Calculated properties

| Crystal | Symmetry | Case | lab value | Functional | Computed band gap [eV] |
|---|---|---|---|---|---|
| A15 Nb3Ge | Pm-3n | - | band gap = 0 eV (A15, a metal, no gap) | OFR2 | 0.0 |
| lanthanum molybdenum carbide (LaMo2C2) | No. 139 | - | - | HSEsol | 0.0 |
| Ru6GeSi2 | No. 174 | - | - | PBEsol | 0.0 |
| LaThN2I | P21/m | at 2 GPa | - | r²SCANh | 3.0 |
| ScAu2Sn | P4/mmm | - | - | HSE06 | 0.0 |
| 15R-SiC | No. 160 | pressurized to 20 GPa | SiC (15R, R3m) at ambient pressure: band gap = 2.9 eV (indirect) | PBEsol | 1.8 |
| magnesium zinc oxide (MgZn2O3) | No. 156 | pressurized to 20 GPa | MgZn2O3 (alloy, P63mc): band gap = 3.99 eV (film, optical transmission) | SCAN+rVV10 | 1.9 |
| PdNiIn intermetallic | No. 129 | - | - | r2SCAN | 0.0 |
| In6NP5 | No. 156 | - | - | PBEsol | 0.0 |
| Cu3AsSe3S | R3m | - | - | HSE12s | 0.0 |
| Ag2CdGeTe4 | I-42m | - | - | HSE06 | 0.6 |
| magnesium cadmium zinc sulfide (MgCdZn3S5) | No. 160 | - | - | DD-RSH-CAM | 3.5 |
| chalcopyrite MgSiN2 | No. 122 | - | MgSiN2 (Pna21): band gap = 5.6 eV (X-ray emission and absorption) | r²SCAN50 | 7.7 |
| Ag2CdSiSeTe3 | No. 8 | under biaxial strain of -3.6% in the (100) plane | - | HSE06 | 1.2 |
| KMg2BO3Br2 | No. 155 | - | - | DSH | 8.1 |
| AuPbBi | F-43m | on the lattice of AuSnBi | - | LDA | 0.0 |
| Li5Cu intermetallic | No. 123 | - | - | HSE06 | 0.0 |
| K3BO3 | P63/m | on the lattice of Tl3BO3 | - | HISS | 3.0 |
| InAl3N2As2 | No. 156 | fixed GaAl3N2As2 cell | - | r2SCAN | 0.0 |
| ScGe2InSe5 | P3m1 | on the lattice of ScGe2BiSe5 | - | rev-vdW-DF2 | 0.0 |
| Ta2BeNb3 intermetallic | No. 166 | - | - | WC | 0.0 |
| TiTaMo2 intermetallic | No. 47 | - | - | PBEsol | 0.0 |
| HfZr2O6 | P-31m | - | - | TASK | 4.6 |
| half-Heusler ZrRuTe | - | +2.4% strain along the [111] axis, no transverse cell relaxation | - | DSH | 1.3 |